DFT results

Calculations on AuAlTeSe in Pmm2 with PET-OMat-S+D3(BJ) (machine-learned potential) yield a lowest optical phonon at the zone centre (negative if imaginary) of -75.57 cm⁻¹.
With DFT (LDA), we obtain for the gold manganese cobalt oxide AuMn2CoO4 in Pmmm a density of 8.764 g/cm³, a mean distance to the nearest neighbour of 1.982 Å, a lattice constant a of 2.914 Å, a lattice constant b of 4.043 Å, a lattice constant c of 6.911 Å and a mean distance from the Co site to its 6 nearest neighbours of 1.935 Å.
With DFT-HSE06, we obtain for CdBeSSe in R3m a computed band gap of 2.11 eV.
With DFT-PBE, we obtain for the copper manganese rhodium fluoride CuMnRh2F12 in P-1 (remark: not the ground state) a formation energy of -1.74 eV per atom.
Experiment gives NiPS3 (C2/m) an ordered moment of 1.05 μB (monoclinic layered honeycomb, for Ni, quoted from earlier experiment). Calculations on NiPS3 (nickel hexathiohypodiphosphate) in C2/m with PBEsol+U yield a largest spin moment on one atom of 1.362 μB.
With PW91, we obtain for fluorite-type CoSi2 in Fm-3m a lowest optical phonon at the zone centre (negative if imaginary) of 320.2 cm⁻¹.
When Mn2SiO4 (Pnma) is measured, the volume is 11.61 Å³/atom (diffraction). Calculations on Mn2SiO4 (dimanganese silicate) in I-42m with DFT (LDA) (remark: not the ground state) yield a volume of 13.0 Å³ per atom.
With PBEsol+D3(BJ), we obtain for ordered Cd0.5Zn0.5Te in P-4m2 (-1.6% uniaxial strain along [001]) a volume of 29.6 Å³ per atom.
With MACE-MPA-0 (machine-learned potential), we obtain for CdZnGe2O6 in R3 an elastic constant C44 of 18.58 GPa, a Poisson's ratio (Hill average) of 0.307, a longitudinal speed of sound in a polycrystal of 4.969 km/s, a transverse speed of sound in a polycrystal of 2.620 km/s and an elastic Debye temperature of 390.4 K.
With optB88-vdW, we obtain for Hf4S5TeSe2 in Cm a formation energy of -1.63 eV per atom.
Calculations on a two-dimensional structure of ordered W0.5Mo0.5O3 (+0.8% biaxial strain in its plane) with DFT-PBEsol yield a mean distance to the nearest neighbour of 1.807 Å, a height between the outermost atoms of 6.303 Å, a shortest distance from W to its first shell of neighbours of 1.698 Å and a longest distance from W to its first shell of neighbours of 1.947 Å.
With DFT-PBE, we obtain for Cd3B2Sn3C2 in P-6m2 (-0.8% biaxial strain in the (0001) plane) a computed band gap of 0.00 eV.
In the lab, unstrained Li4SrN2 (tetragonal Li4SrN2 type, I41/amd) shows a = 3.822, c = 27.042 Å (X-ray diffraction). Calculations on Li4SrN2 in I41/amd (-1.5% biaxial strain in the (001) plane) with DFT-PBEsol yield a lattice constant a of 3.730 Å, a lattice constant c of 26.87 Å, a density of 2.548 g/cm³, a mean distance to the nearest neighbour of 2.038 Å, a shortest distance from Li to its first shell of neighbours of 1.869 Å and a longest distance from Li to its first shell of neighbours of 2.202 Å.
Calculations on the lead bismuth tantalum oxide Pb2BiTaO6 in Amm2 with DFT-PBEsol yield a volume of 16.6 Å³ per atom.
With DFT-PBEsol, we obtain for NiAgIn in P3m1 (+1% uniaxial strain along [1-100]) a lattice constant a of 4.454 Å, a lattice constant c of 5.524 Å, a density of 9.947 g/cm³, a mean distance to the nearest neighbour of 2.673 Å, a shortest distance from Ni to its first shell of neighbours of 2.660 Å and a longest distance from Ni to its first shell of neighbours of 3.292 Å.
Calculations on intermetallic Co3Pd in Pmmm with DFT-PBE yield a density of states within about 0.2 eV of the Fermi level of 0.995 states/eV per atom, a mean Fermi velocity of 2.999 10⁵ m/s, a spin polarisation near the Fermi level of -71.94 % and a largest spin moment on one atom of 1.800 μB.
Calculations on Zr4CN3 in Pm-3m (-4.5% biaxial strain in the (001) plane) with DFT-PBEsol yield a density of 7.775 g/cm³, a mean distance to the nearest neighbour of 2.189 Å, a shortest distance from N to its first shell of neighbours of 2.189 Å, a longest distance from N to its first shell of neighbours of 2.335 Å and a strain normal to the (001) plane of 1.869 %.
Calculations on the hafnium oxide Hf8O13 in R-3 with DFT-PBE yield a bulk modulus of 155 GPa.
With DFT-PBE, we obtain for Sr4Ni3Au6Hg13 in P-6m2 a largest spin moment on one atom of 0.000 μB.
Calculations on the tin telluride Sn3Te2 in P21/m with RPBE (remark: doubtful: it includes the strain energy of another functional's geometry) yield a formation energy of -0.06 eV per atom.
Calculations on the cobalt nickel silicide Co4NiSi10 in R-3m (-1.5% biaxial strain in the (10-10) plane) with DFT-PBE yield a volume of 12.7 Å³ per atom.
With SevenNet-l3i5 (machine-learned potential), we obtain for ZrSe2 (zirconium(IV) selenide) in Fm-3m (remark: without LO-TO splitting) a highest zone-center phonon frequency of 155 cm⁻¹.
When LaScO3 (Pnma) is measured, the volume is 13.31 Å³/atom (diffraction). Calculations on LaScO3 (lanthanum scandium oxide) in P3m1 with DFT (LDA) yield a volume of 13.2 Å³ per atom.
With PET-OMat-S (machine-learned potential), we obtain for Sb2FeNiS2 in Pm a lowest optical phonon at the zone centre (negative if imaginary) of 62.93 cm⁻¹.